r2SCAN+D3(BJ) run on orthorhombic GaSe3 [Cmcm] finished: calculated band gap = 0.0 eV
evGW@r2SCAN run on tetragonal Na2La2SbCl5 [I4/mmm] finished: calculated band gap = 0.5 eV
DFT (PBEsol) run on cubic Y2V2O7 [Fd-3m], under an applied pressure of 4.5 GPa (remark: doubtful) finished: density of states within about 0.4 eV of the Fermi level = 0.475 states/eV per atom
MS1 run on orthorhombic TaMnNi5Rh [Pmmm], -0.8% uniaxial deformation along [010] finished: magnetic moment = 0.7 μB per atom
OFR2 run on tetragonal Sr6AgIn [I4/mmm], +1.5% uniaxial deformation along [110] finished: density of states within about 0.2 eV of the Fermi level = 1.024 states/eV per atom
mBEEF run on monoclinic Sr4BiBr5 [C2/m] finished: calculated band gap = 1.8 eV
DFT (PBEsol) run on tetragonal HfTiNi2Cu2In2 [P-4m2], P-4m2 configuration, 67% heteroatomic pairs finished: volume = 15 Å³ per atom
PBEsol+SOC run on NdBr3 [Cmcm] finished: largest spin moment on one atom = 2.878 μB, largest orbital moment on one atom, in size = 1.464 μB
rVV10 run on rhombohedral C3I3N3 [R-3c], under an applied pressure of 4.5 GPa finished: hole mass (harmonic mean over directions) = 1.389 m_e
AM05 run on rhombohedral Ga5N2P3 [R3m] (remark: doubtful: it includes the strain energy of another functional's geometry) finished: formation energy = -0.3 eV per atom
r2SCAN+rVV10 run on rhombohedral NiFe [R-3m] (remark: doubtful: it includes the strain energy of another functional's geometry) finished: energy relative to the P42/mmc structure = 88.67 meV/atom
r2SCAN meta-GGA run on Hf3TaSiGe [C2] finished: volume = 18 Å³ per atom
SevenNet-l3i5 (machine-learned potential) run on monoclinic Pd3Si4 [C2/m] finished: shear modulus (Hill average) = 29.79 GPa, Young's modulus (Hill average) = 82.99 GPa, Poisson's ratio (Hill average) = 0.393, longitudinal speed of sound in a polycrystal = 5.168 km/s, transverse speed of sound in a polycrystal = 2.170 km/s, elastic Debye temperature = 288.8 K
RS-DDH run on MgSn2ZnO4 [Imm2] finished: calculated smallest direct gap = 2.977 eV
DFT (PBEsol) run on CdMg2ZnTe4 [Pmm2] finished: static dielectric constant = 10
SevenNet-l3i5 (machine-learned potential) run on orthorhombic Au4Ag3 [Immm] finished: bulk modulus = 117 GPa
rVV10 run on triclinic C6H12N2PdS4 [P-1], under an applied pressure of 6 GPa (remark: doubtful) finished: electron effective mass = 2.21 electron masses
DFT (PBEsol) run on tetragonal YCu4Al2 [I4/mmm] finished: formation energy = -0.4 eV per atom
DFT (PBEsol) run on orthorhombic Mn15Co [Cmmm] (remark: doubtful) finished: longitudinal speed of sound in a polycrystal = 5.119 km/s, transverse speed of sound in a polycrystal = 3.035 km/s, elastic Debye temperature = 456.5 K
r2SCAN meta-GGA run on tetragonal LaIr2AsSi [I4mm] finished: density of states within about 0.2 eV of the Fermi level = 0.350 states/eV per atom
PET-OMat-S (machine-learned potential) run on hexagonal Cr2FeN [P6_3/mmc] finished: bulk modulus = 217 GPa
r2SCAN meta-GGA run on ZrHf2N [P4/nmm] finished: lowest optical phonon at the zone centre (negative if imaginary) = 65.41 cm⁻¹
MVS run on monoclinic ZrW2TaSi4 [C2/m] finished: density of states within about 0.2 eV of the Fermi level = 0.523 states/eV per atom
DFT (PBEsol) run on rhombohedral CdHgZn3Te5 [R3m] finished: electron effective mass = 0.04 electron masses
SCAN0 run on orthorhombic Cu4CdHgSn2Te8 [Amm2], under an applied pressure of 8 GPa finished: calculated smallest direct gap = 1.290 eV
r2SCAN meta-GGA run on rhombohedral SrLaBiZrO6 [R3] finished: calculated band gap = 3.8 eV
revM06 run on tetragonal Mg2Hg3Te5 [I-4m2] finished: calculated band gap = 2.3 eV
HSE06 hybrid DFT run on NiTi [P-3], -1% biaxial strain in the (0001) plane finished: volume = 13 Å³ per atom; vs measured: unstrained NiTi (P-3): volume = 13.66 Å³/atom (diffraction)
MACE-MPA-0 (machine-learned potential) run on MgLa3O [Pm-3m] (remark: without LO-TO splitting) finished: highest zone-center phonon = 215 cm⁻¹
WC run on rhombohedral Sn2Ge2Pb3 [R3m] (remark: doubtful: it includes the strain energy of another functional's geometry) finished: formation energy = 0.2 eV per atom
HSE06 hybrid DFT run on CsCl-type TiCo (remark: doubtful) finished: density of states within about 0.2 eV of the Fermi level = 0.310 states/eV per atom, spin polarisation near the Fermi level = 61.54 %, largest spin moment on one atom = 1.701 μB
PET-OMat-S (machine-learned potential) run on monoclinic Y6Si2PTe3 [C2/m], +1% (001) biaxial strain finished: volume = 27 Å³ per atom